[HSE06] HfNbO4 (I41md): calculated energy band gap = 1.52 eV
[r2SCAN] Ca2HgAsP (Cmc21): energy offset between the first and second valence bands = 0.12 eV
[r2SCAN] Sr2LaRh4Sn3 (P-4m2): ΔE_f = -0.71 eV per atom
[HSE06] CsRbPdI4 (Pmmm): calculated direct band gap = 2.14 eV, bandgap calculated with spin–orbit coupling (SOC) = 1.75 eV, calculated direct band gap with SOC = 2.00 eV
[r2SCAN+U shifted to the HSE06 gap] DyCrTeO6 (P-31c) (remark: 4f levels left out): photon energy at which the direct absorption coefficient reaches 1 μm⁻¹ = 4.79 eV, calculated onset energy in excess of the band gap E_g = 0.31 eV, photon energy at which the direct absorption coefficient reaches 10 μm⁻¹ = 4.98 eV, direct-transition absorption coefficient α(589 nm) = 0.00 per μm, ideal solar conversion efficiency of a 0.5 micron thick PV cell without phonon-assisted absorption = 0.0 %
[r2SCAN] Ni7IrPt4 (P-3m1): Ni 3d PDOS per atom integrated over occupied states = 8.7, Ni 3d-band center vs. E_F (occupied states) = -2.16 eV, Ir 5d PDOS per atom integrated over occupied states = 8.0, Ir 5d-band center vs. E_F (occupied states) = -3.78 eV, Pt 5d PDOS per atom integrated over occupied states = 9.0, Pt 5d-band center vs. E_F (occupied states) = -3.99 eV
[r2SCAN+U] Ba3Ti4O9 (C2): magnetic moment = 0.00 Bohr magnetons per atom
[r2SCAN+rVV10] Ba19In9N9 (C2/m): volume per atom = 30.6 Å^3/atom; vs experimental value: volume 31.00 Å³/atom (293 K, diffraction)
[r2SCAN+rVV10 shifted to the HSE06 gap] Rb2Pb2BiSb (P3m1): RI (long-wavelength limit) = 3.66, ion-clamped dielectric constant = 13.4, refractive index at a wavelength of 589 nm = 3.65, Δn (long-wavelength limit) = 0.679, birefringence at 589 nm = 1.183, photon energy at which the direct absorption coefficient reaches 1 μm⁻¹ = 0.68 eV
[HSE06] Pa2Br8F (Immm): calculated energy band gap = 0.50 eV
[r2SCAN+rVV10] MnTiS4 (P2/m): second-order elastic constant C11 = 132 GPa, second-order elastic constant C12 = 24.4 GPa, second-order elastic constant C13 = 11.0 GPa, second-order elastic constant C22 = 148 GPa, second-order elastic constant C23 = 10.7 GPa, second-order elastic constant C33 = 37.7 GPa
[r2SCAN] Zn4Ga3 (Immm): ratio of absorption cross-section to particle volume for a small sphere suspended in water at wavelengths of 400 to 700 nm = 3.7 μm²/μm³, ratio of absorption cross-section to particle volume for a small sphere suspended in water at wavelengths of 700 to 1350 nm = 0.93 μm²/μm³
[r2SCAN] BaMgZn2In2 (P-3m1): volume per atom = 25.4 Å^3/atom
[r2SCAN] Zr3Ni3PdAs4 (Pm): second-order elastic constant C44 = 72.0 GPa, second-order elastic constant C55 = 47.0 GPa, second-order elastic constant C66 = 71.4 GPa, second-order elastic constant C15 = -2.5 GPa, second-order elastic constant C25 = -3.5 GPa, second-order elastic constant C35 = -7.0 GPa
[r2SCAN] MgZrCu3 (Cmcm): absolute value of eQV_zz/h at the zirconium nucleus = 24.8 MHz, Zr NQR frequency ν_NQR (highest line) = 7.43 MHz
[r2SCAN] Ba5Ag2P (C2/c): volume per atom = 44.1 Å^3/atom
[r2SCAN+rVV10] RbGaTe (Cmcm): ΔE_f = -0.72 eV per atom
[r2SCAN] Ti2V3Al3 (Pmmm): plasma frequency = 2.01 eV, rms Fermi velocity ⟨v_F²⟩^(1/2) = 2.36 ×10⁵ m/s, bulk resistivity × electron mean free path = 30.2 ×10⁻¹⁶ Ω m², min. plasma freq. = 1.56 eV, max. plasma freq. = 2.22 eV, ρλ product along the best axis = 24.7 ×10⁻¹⁶ Ω m²
[r2SCAN+rVV10] Ba3Ge2Bi3 (C2/m): average interband ε₂ between 800 and 2500 nm = 22
[r2SCAN] NaBe2GaCl6 (C2/c): energy offset between the first and second valence bands = 0.00 eV
[r2SCAN] ScRh6Ge4 (P-6m2): Fermi-level DOS projected onto Sc 3d orbitals (per eV per Sc atom) = 0.45, Fermi-level DOS projected onto Rh 4d orbitals (per eV per Rh atom) = 0.42, Fermi-level DOS projected onto Ge 4s orbitals (per eV per Ge atom) = 0.049, Fermi-level DOS projected onto Ge 4p orbitals (per eV per Ge atom) = 0.14
[r2SCAN+rVV10] C5H10N2O6 (P21): C 2p PDOS per atom integrated over occupied states = 2.2, VBM-referenced center of mass of the occupied C 2p partial DOS = -5.37 eV, H 1s PDOS per atom integrated over occupied states = 0.5, VBM-referenced center of mass of the occupied H 1s partial DOS = -6.34 eV, O 2p PDOS per atom integrated over occupied states = 4.7, VBM-referenced center of mass of the occupied O 2p partial DOS = -3.41 eV
[r2SCAN] RhIr2Sn4 (R-3m): worst-axis ρ_0λ = 47.9 ×10⁻¹⁶ Ω m²
[r2SCAN] Zr3FeAl3Sn2 (P-62m) (remark: With all its spins parallel, the crystal lies 20 meV per spin above this order in r2SCAN, which is far less than in the model. So its spins don't follow the model, and none of these values can be relied on): mean atomic spin moment of iron including its induced spin density = 1.01 μB
[r2SCAN+U] CaFe2SnO6 (R3): minimum iron–oxygen bond distance d_min = 1.94 angstrom, minimum tin–oxygen bond distance d_min = 2.06 angstrom, minimum calcium–oxygen bond distance d_min = 2.26 angstrom
[r2SCAN+rVV10] TlPbGaS3 (Cmcm): calculated direct band gap = 1.46 eV, bandgap calculated with spin–orbit coupling (SOC) = 1.07 eV
[r2SCAN] Pd2Zn3In (P6/mmm): Fermi-level DOS projected onto Pd 4d orbitals (per eV per Pd atom) = 0.26, Fermi-level DOS projected onto Zn 3d orbitals (per eV per Zn atom) = 0.008, Fermi-level DOS projected onto In 5s orbitals (per eV per In atom) = 0.20, Fermi-level DOS projected onto In 5p orbitals (per eV per In atom) = 0.55
[r2SCAN+rVV10] K3Pb2NpSe6 (C2/m): average QTAIM atomic volume of K = 21.7 Å³, average QTAIM atomic volume of Pb = 25.3 Å³, average QTAIM atomic volume of Np = 20.3 Å³, average QTAIM atomic volume of Se = 37.7 Å³
[r2SCAN] Ba3Al2Ge3 (Cmcm): average partial charge on barium by Bader partitioning = 1.16 e, average partial charge on aluminum by Bader partitioning = 1.17 e, average partial charge on germanium by Bader partitioning = -1.94 e
[r2SCAN+rVV10] Cs2Te2 (P-62m): shortest Te–Te distance = 2.79 angstrom, minimum cesium–tellurium bond distance d_min = 3.82 angstrom
[r2SCAN] CdIr2O6 (P-31m): calculated energy band gap = 0.41 eV
[r2SCAN] SrNi2Ga2 (Fddd) (remark: metallic, and in good metals electrons carry most of the heat): ratio of bulk modulus to shear modulus = 5.62, longitudinal wave speed c_L = 3.88 km/s, shear wave velocity = 1.47 km/s, average sound velocity = 1.67 km/s, Θ_D = 187 K, minimum lattice thermal conductivity κ_min = 0.54 W/(m·K)